DFT results

[MACE-MPA-0 (machine-learned potential)] RuIrGeV [P4mm, No. 99]: cell volume per atom = 14 Å3/atom
[r2SCAN meta-GGA] Ir2Sb [Fm-3m]: cell volume per atom = 18 Å3/atom
[PET-OMat-S (machine-learned potential)] L12 ScPd₃: cell volume per atom = 16 Å3/atom [measured: volume 15.50 Å³/atom (diffraction)]
[PET-OMAD-S (machine-learned potential)] Al₃BAs₄ [P-43m, No. 215]: cell volume per atom = 20 Å3/atom
[r2SCAN meta-GGA] HfTi₃N₄ [Cmmm, No. 65]: cell volume per atom = 10 Å3/atom
[r2SCAN meta-GGA] face-centered cubic platinum, uniaxial strain ε = +1.5% along [110]: cell volume per atom = 15 Å3/atom [measured: unstrained Pt (Fm-3m): volume 15.08 Å³/atom (diffraction)]
[r2SCAN meta-GGA] Ti₂Ag [I4/mmm, No. 139], (001) in-plane biaxial strain of +3%: cell volume per atom = 17 Å3/atom
[DFT-LDA] zinc-blende beryllium telluride: cell volume per atom = 21 Å3/atom
[DFT (PBEsol)] InGa₂AlP₄ [I-42m, No. 121]: cell volume per atom = 21 Å3/atom
[MACE-MPA-0 (machine-learned potential)] TaCoCuAl [P4mm, No. 99]: cell volume per atom = 13 Å3/atom
[DFT (PBE)] zinc-blende ZnSe [F-43m, No. 216]: cell volume per atom = 24 Å3/atom [measured: volume 22.76 Å³/atom (diffraction)]
[MACE-MPA-0 (machine-learned potential)] CsCl-type IrAl: cell volume per atom = 14 Å3/atom